Simulation summary

When V2NbSiC4 (space group #156) is calculated with PET-OMAD-S (machine-learned potential), the lowest Γ-point phonon frequency excluding acoustic modes (imaginary reported as negative) is 83.06 cm-1.
We ran PET-MAD-S 1.6 (machine-learned potential) on LaAg2Al2 (space group I4/mmm) (-0.75% biaxial strain in the (110) plane) (remark: doubtful: it relaxed to a cell whose proportions differ from the given one's by over 8%) and found that its lowest Γ-point phonon frequency excluding acoustic modes (imaginary reported as negative) is 80.69 cm-1.
When W2Ru2CN (space group Pm) is calculated with DFT-PBEsol, the theoretical band-gap energy is 0.0 eV.
When Ga6CuLa (space group #123) is calculated with hybrid DFT (HSE06), the mean density of states in a window of roughly ±0.2 eV centred on EF is 0.168 states/eV per atom.
We ran DFT (r2SCAN) on rhombohedral Sb (space group #166) (biaxially strained by +1.5% in the (10-10) plane) and found that its unit-cell parameter c is 11.79 Å, its mass per unit volume is 6.277 g/cm³, its ⟨dNN⟩ is 2.910 Å, its min. Sb–1NN distance is 2.910 Å, its maximum first-shell Sb–neighbour separation r_max is 3.503 Å and its perpendicular strain ε⊥ along the (10-10) normal is -1.027 %. In the lab, unstrained Sb (R-3m) shows a = 4.31, c = 11.279 Å (powder, 298 K) and a density of 6.7 g/cm³ (cast).
When Hf6PtAl2 (space group P-62m) (-1% biaxial strain in the (11-20) plane) is calculated with DFT (r2SCAN), the a-axis length is 7.874 Å, the unit-cell parameter c is 3.305 Å, the mass per unit volume is 12.24 g/cm³, the ⟨dNN⟩ is 2.817 Å, the min. Hf–1NN distance is 2.686 Å and the maximum first-shell Hf–neighbour separation r_max is 3.305 Å. In experiments on unstrained Hf6PtAl2 (P-62m), a = 7.905, c = 3.344 Å (polycrystal, X-ray powder diffraction).
We ran hybrid DFT (HSE06) on GaAuSiSe4 (space group #82) and found that its theoretical smallest valence-to-conduction band gap at the same k-point is 2.142 eV.
When AlMg2Zn3Y3La3 (space group #44) is calculated with TM (remark: doubtful: it includes the strain energy of another functional's geometry), the formation energy is -0.2 eV atom⁻¹.
We ran MACE-MPA-0 (machine-learned potential) on Cu2GeS3 (space group #44) (under uniaxial strain of -2.25% in the [010] direction) and found that its lowest Γ-point phonon frequency excluding acoustic modes (imaginary reported as negative) is 69.57 cm-1.
When PbSn2SiO8 (space group #35) is calculated with DFT-PBEsol, the lowest Γ-point phonon frequency excluding acoustic modes (imaginary reported as negative) is 82.47 cm-1, the directionally averaged lattice thermal conductivity κL at 300 K is 13.09 W/m-K and the Tr(κL)/3 at 300 K with zero isotopic mass variance is 13.27 W/m-K.
We ran DFT (r2SCAN) on Al3CoTa2 (space group #166) (5 GPa) and found that its a-axis length is 5.017 Å, its unit-cell parameter c is 11.70 Å, its mass per unit volume is 9.806 g/cm³, its ⟨dNN⟩ is 2.571 Å, its min. Ta–1NN distance is 2.856 Å and its maximum first-shell Ta–neighbour separation r_max is 3.073 Å.
We ran PET-OMAD-S (machine-learned potential) on SrCaZnAs2 (space group Cmc21) (-0.8% biaxial strain in the (100) plane) and found that its V/N is 24 Å³/atom.
We ran DFT-PBEsol on InRhIrZr (space group #119) and found that its formation energy is -0.7 eV atom⁻¹.
We ran r2SCAN+D3(BJ) on Hg3GeS4 (space group #1) and found that its bulk modulus B is 43 GPa.
When Ta2Sr2O7 (space group #63) is calculated with hybrid DFT (HSE06), the theoretical smallest valence-to-conduction band gap at the same k-point is 4.424 eV. In experiments on it, the band gap is 4.6 eV.
We ran DFT-PBEsol on Zr4P3N (space group Pm-3m) and found that its mass per unit volume is 5.918 g/cm³, its ⟨dNN⟩ is 2.548 Å, its a-axis length is 5.097 Å, its mean separation ⟨d⟩ between phosphorus and its 6 closest neighbors is 2.548 Å and its mean separation ⟨d⟩ between nitrogen and its 6 closest neighbors is 2.548 Å.
When SiGe13 (space group #119) is calculated with PET-OMat-S (machine-learned potential), the isotropic shear modulus μ (Hill approximation) is 43.55 GPa, the VRH Young's modulus is 104.3 GPa, the C11 is 122.1 GPa, the C12 is 14.25 GPa, the C13 is 36.49 GPa and the C33 is 99.03 GPa.
We ran DFT-PBEsol on CsCdP (space group P4/nmm) and found that its conduction-band effective mass is 0.27 m_0.
When HfPtPdCu (space group I-4m2) is calculated with BEEF-vdW, the formation energy is -0.7 eV atom⁻¹.
We ran rev-vdW-DF2 on AsSeBr (space group #156) and found that its V/N is 26 Å³/atom.
When PtFeF6 (space group #148) (fixed CuPtF6 cell) is calculated with DFT-PBEsol (remark: without LO-TO splitting), the maximum zone-center phonon frequency (no LO-TO splitting) is 532 cm-1.
We ran r2SCAN+D3(BJ) on In2Se5S (space group #1) (under uniaxial strain of +1% in the [001] direction) and found that its lowest Γ-point phonon frequency excluding acoustic modes (imaginary reported as negative) is 36.80 cm-1.
We ran DFT (r2SCAN) on Hf2BiNaO6 (space group #44) and found that its conduction-band effective mass is 0.61 m_0.
We ran DFT (r2SCAN) on Lu6TeS12 (space group #148) (fixed Sc6TeS12 cell) (remark: without LO-TO splitting) and found that its maximum zone-center phonon frequency (no LO-TO splitting) is 377 cm-1.
When Zn4CdS3Te2 (space group P1) is calculated with DFT-PBEsol, the conduction-band effective mass is 0.12 m_0.
We ran PBEsol+DMFT on AgRuLa2C (space group #123) and found that its long-time d-shell moment in the paramagnet (maximum over sites) is 0.130 μ_B, its maximum short-time (τ = 0) d-shell moment is 1.558 μ_B and its quasiparticle mass enhancement 1/Z is 1.077.
We ran DFT (r2SCAN) on CoSrO6Br (space group #149) (uniaxial [0001] strain of +1%, laterally clamped) and found that its strain energy is 0.586 meV atom⁻¹ and its tension-positive uniaxial stress is 1.507 GPa.
We ran DFT (r2SCAN) on MoYN3 (space group #40) (biaxially strained by +0.75% in the (010) plane) and found that its V/N is 15 Å³/atom.
We ran hybrid DFT (HSE06) on CdBa2 (space group #12) and found that its theoretical band-gap energy is 0.0 eV.
We ran DFT-PBEsol on ε-FeSi (space group P213) (+3% biaxial strain in the (001) plane, other dimensions held) and found that its lowest Γ-point phonon frequency excluding acoustic modes (imaginary reported as negative) is 192.0 cm-1.
When TiS2 (space group #136) is calculated with GFN1-xTB (tight binding) (remark: doubtful: it relaxed to a cell whose proportions differ from the given one's by over 8%; without LO-TO splitting), the maximum zone-center phonon frequency (no LO-TO splitting) is 376 cm-1.
We ran DFT-PBEsol on Sc4AsS4 (space group #87) and found that its formation energy is -1.8 eV atom⁻¹.